Simulation summary

We ran DFT (r2SCAN) on Hf2Ta2C3S (R3m) (no spin) and found that its cell volume per atom is 13.0 A^3/atom. When TlP5 (Pmc21) is calculated with DFT (r2SCAN), the cell volume per atom is 23.8 A^3/atom. In experiments on it, the volume is 22.60 Å³/atom (diffraction). When PdSi64 (P-43m) is calculated with DFT (r2SCAN), the cell volume per atom is 20.0 A^3/atom. When ErAsTe (Pnma) is calculated with DFT (r2SCAN), the cell volume per atom is 24.8 A^3/atom. Experiment gives ErAsTe (Pnma) a volume of 24.27 Å³/atom (153 K, diffraction).